First-principles data

Compound, Space group, Case, lab value, Method, Remark, Result
hexagonal ZnPtBa, "P6₃/mmc, No. 194", "Al atom occupying a Zn lattice site, Al doping level: 25%", -, r2SCAN+SOC, -, electronic DOS in a window of about ±0.4 eV centered on the Fermi energy 0.495 states/eV per atom
cubic ZnMgCaBa, "F4̄3m, No. 216", "neutral Zn vacancy, simulation box of 32 atoms", -, DFT-r2SCAN, -, electronic DOS in a window of about ±0.4 eV centered on the Fermi energy 0.828 states/eV per atom
orthorhombic SnCa₂O₄, "Pbam, No. 55", -, volume 13.02 Å³/atom (diffraction), DFT-HSE06, -, volume per atom 13.1 Å^3/atom
rhombohedral GaIr₂Ca₃, "R3̄c, No. 167", "Ge atom occupying a Ga lattice site, 1 out of 4", -, MS1, doubtful: it includes the strain energy of another functional's geometry, substitution energy -0.40 eV
orthorhombic CdCa₂Sb₂, "Pnma, No. 62", "(0 1 0) surface, 9.2 Å thick", -, HSE03, -, electron affinity (EA) 3.26 eV
chalcopyrite-type CuPN₂, -, "Rh atom occupying a P lattice site, Rh doping level: 25%", -, DSH, doubtful, calculated maximum gap around the Fermi energy 1.601 eV
trigonal VPbAsO₆, "P312, No. 149", "(112̄0) surface, 5.0 Å thick", -, HISS+SOC, doubtful: it includes the strain energy of another functional's geometry, surface formation energy 0.08 J/m²
tetragonal NbYSi, "I4/mmm, No. 139", "(0 0 1) surface, 15.5 Å thick", -, DFT-HSE06, doubtful: it includes the strain energy of another functional's geometry, surface formation energy 0.80 J/m²
HfTi4N5, I4/mmm, -, -, DFT-PBEsol, -, elastic modulus C33 590.4 GPa; elastic modulus C44 157.3 GPa; ν (Hill average) 0.233; longitudinal sound velocity vl (polycrystalline) 8.509 km s⁻¹; transverse elastic wave velocity in the polycrystal 5.023 km s⁻¹; Debye temperature (elastic) 774.2 K
tetragonal Cu₈CaAs₄, "I4/m, No. 87", "neutral Cu vacancy (11-fold site), simulation box of 26 atoms", -, DFT-r2SCAN, -, mean radial shift ⟨Δr⟩ of the defect's first neighbours (negative if inward) -0.036 Å; largest host-atom relaxation distance 0.179 Å
γ-TiAl, P4/mmm, "Sn substituting for Ti, 1 in 16", -, HSE12+SOC, -, electronic DOS in a window of about ±0.4 eV centered on the Fermi energy 0.471 states/eV per atom
orthorhombic Au₃Pt, "Pmm2, No. 25", "Pd atom occupying an Au lattice site (site 1 of 3), 1 out of 24", -, optPBE-vdW, -, electronic DOS in a window of about ±0.4 eV centered on the Fermi energy 0.490 states/eV per atom
SrNiTeO6, P312, "neutral O vacancy, 27-atom cell", -, DFT-r2SCAN, -, total magnetic moment per cell 2 Bohr magnetons; largest atomic spin magnetic moment 0.862 Bohr magnetons
NiFe2Se4, C2/m, -, -, DFT-r2SCAN, doubtful, total magnetic moment per atom 0.69 μB/atom
monoclinic In₂Ba₂O₅, "C2/c, No. 15", "Zn atom occupying an In lattice site, 1 out of 8", -, r2SCAN+rVV10, -, substitution energy 1.96 eV
orthorhombic FeLiO₃, "Pnna, No. 52", "(1 0 0) surface, 9.5 Å thick", -, PET-OMat-S (machine-learned potential), not the ground state, surface formation energy 0.85 J/m²
orthorhombic Ti₂As, "Pnma, No. 62", -, -, DFT-r2SCAN, -, lattice constant a 6.620 Å; b-axis lattice constant 3.520 Å; c 8.204 Å
rutile-type IrO₂, -, "(1 0 1) surface, 5.2 Å thick", -, DFT-r2SCAN, -, surface formation energy 1.93 J/m²
SnPd₂Ca, -, "film, in (001) orientation,, ca. 11 Å thick, in the ordered crystal's own setting, outermost Ca sites occupied by Cd", -, DFT-HSE06, -, WF 4.30 eV
cubic Sn₇Co₃, "Im3̄m, No. 229", "neutral Co vacancy, 40-atom cell, Co-rich growth conditions", -, DFT-HSE06, doubtful: it includes the strain energy of another functional's geometry, defect formation enthalpy ΔHf 0.85 eV
ScCo2NiC, P4/mmm, "neutral Co-on-Ni antisite, 30-atom cell", -, optB88-vdW, -, electronic DOS in a window of about ±0.4 eV centered on the Fermi energy 0.680 states/eV per atom
trigonal Sn₂Sc₆O, "P3̄m1, No. 164", -, -, DFT-r2SCAN, -, volume per atom 19.8 Å^3/atom
monoclinic Al₇Ga₅, "C2/m, No. 12", -, -, vdW-DF-cx, doubtful: it includes the strain energy of another functional's geometry, formation energy from the elements 0.03 eV atom⁻¹
monoclinic SnCsF₂Br, "Cm, No. 8", "(0 1 0) surface, 10.7 Å thick", -, DFT (LDA), -, calculated direct band gap 3.098 eV
orthorhombic Cu₂GeSe₂Te, "Imm2, No. 44", "(1 0 0) surface, 6.1 Å thick", -, DFT-r2SCAN, -, nearest-neighbor distance averaged over all atoms 2.393 Å; z_max − z_min of the slab's atomic positions 4.450 Å; closest atom–atom distance 2.335 Å
tetragonal Be₂BaN₂, "I4/mcm, No. 140", -, -, DFT-r2SCAN, -, volume per atom 13.4 Å^3/atom
tetragonal Ta₄N₅, "I4/m, No. 87", "Se atom occupying a N lattice site (5-fold site), 1 out of 20", -, DFT-r2SCAN, -, electronic DOS in a window of about ±0.4 eV centered on the Fermi energy 0.188 states/eV per atom
PaCl₄, -, "film, in (001) orientation,, thickness ≈ 8 Å, F substituted for the outermost Cl", -, DFT-r2SCAN, "doubtful: the cells may be in different spin or electronic states, so their differences needn't come from the stated change", E_vac − E_VBM 5.55 eV
monoclinic Ga₅Mg, "C2/m, No. 12", -, -, MACE-MPA-0 (machine-learned potential), -, arithmetic mean of the Voigt and Reuss shear moduli 6.33 GPa; Hill-averaged Young's modulus 18.15 GPa; ν (Hill average) 0.435; longitudinal sound velocity vl (polycrystalline) 3.157 km s⁻¹; transverse elastic wave velocity in the polycrystal 1.074 km s⁻¹; Debye temperature (elastic) 136.7 K
La6SbBi5, C2/m, "(010) surface, 13.9 Å film", -, DFT-PBEsol, -, electronic DOS in a window of about ±0.2 eV centered on the Fermi energy 0.331 states/eV per atom
AgGaS2, Pna21, "(010) surface, 7.9 Å film", -, DFT-HSE06, -, electron affinity (EA) 3.78 eV
monoclinic Zn₄CdSeTe₄, "Cm, No. 8", -, -, HSE06@PBE, -, calculated maximum gap around the Fermi energy 1.131 eV; calculated HOMO-LUMO gap 1.131 eV